Calculated properties

Calculations on RuCo3Si4 (R3) (+3% biaxial strain in the (0001) plane) with MACE-MPA-0 (machine-learned potential) yield a mean atomic volume of 11.9 Å^3/atom. With GGA-PBEsol, we obtain for Sr3Fe2O5 (Immm) (+1% biaxial strain in the (001) plane) a mean atomic volume of 13.6 Å^3/atom. Calculations on Ca2FeTeO6 (Fm-3m) with SevenNet-l3i5 (machine-learned potential) yield a mean atomic volume of 12.9 Å^3/atom. Calculations on MgHgZnTe3 (Imm2) (+1% uniaxial strain along [010]) with PET-OMAD-S (machine-learned potential) yield a mean atomic volume of 32.0 Å^3/atom. With SevenNet-0 (machine-learned potential), we obtain for SrZrIn3Sn3 (P4mm) a mean atomic volume of 26.5 Å^3/atom. With GGA-PBEsol, we obtain for Mg2PdZn (P4/mmm) (-0.5% uniaxial strain along [001]) a mean atomic volume of 16.3 Å^3/atom. With GGA-PBEsol, we obtain for ordered InP0.5As0.5 (P3m1) a mean atomic volume of 26.8 Å^3/atom. Calculations on MgTiCo6C2 (P4/mmm) (-1% uniaxial strain along [100]) with r2SCAN meta-GGA yield a mean atomic volume of 10.3 Å^3/atom. Calculations on Ba2NBr (R-3m) with GGA-PBEsol yield a mean atomic volume of 28.7 Å^3/atom. With Stillinger-Weber (force field), we obtain for Zn3S2Se (P3m1) (-1.5% biaxial strain in the (0001) plane) a mean atomic volume of 20.5 Å^3/atom. With GGA-PBEsol, we obtain for cubic perovskite rubidium magnesium fluoride (Pm-3m) a mean atomic volume of 13.4 Å^3/atom. Calculations on SnGeS2Se2 (P2/m) with rev-vdW-DF2 yield a mean atomic volume of 23.7 Å^3/atom. As measured, Hg2SO4 (P2/c) has a volume of 16.61 Å³/atom (diffraction). With r²SCAN+D3(BJ), we obtain for Hg2SO4 (mercurous sulfate) (P2/c) a mean atomic volume of 16.6 Å^3/atom. Calculations on Zr4GeAlC2 (P-6m2) with SevenNet-l3i5 (machine-learned potential) yield a mean atomic volume of 17.2 Å^3/atom. With PET-MAD-S 1.6 (machine-learned potential), we obtain for InZnAlO4 (R3m) a mean atomic volume of 11.9 Å^3/atom. With AM05, we obtain for CdPbP2 (P-4m2) (at 2 GPa) a mean atomic volume of 26.0 Å^3/atom. When unstrained WSi2 (I4/mmm) is measured, the volume is 13.48 Å³/atom (diffraction). With MACE-MPA-0 (machine-learned potential), we obtain for tetragonal tungsten disilicide (I4/mmm) (-0.8% biaxial strain in the (001) plane) a mean atomic volume of 13.3 Å^3/atom. Calculations on In2NAs (P3m1) with GGA-PBE yield a mean atomic volume of 22.2 Å^3/atom. With DFT-LDA, we obtain for Al3NAsSb (P3m1) a mean atomic volume of 19.5 Å^3/atom. Calculations on ordered In0.5Ga1.5O3 (R3) with PET-OMAD-S (machine-learned potential) yield a mean atomic volume of 10.4 Å^3/atom. With PET-OMAD-S (machine-learned potential), we obtain for MoCoNiSi6 (I4mm) (-1.5% biaxial strain in the (001) plane) a mean atomic volume of 13.4 Å^3/atom. Calculations on Sr2HfPbO6 (C2/m) with MACE-MPA-0 (machine-learned potential) yield a mean atomic volume of 14.5 Å^3/atom. With PET-OMat-S (machine-learned potential), we obtain for Ta3WMo3 (R3m) (-2.25% biaxial strain in the (0001) plane) a mean atomic volume of 16.4 Å^3/atom. With GGA-PBEsol, we obtain for Nb2WVO8 (Cmm2) a mean atomic volume of 11.1 Å^3/atom.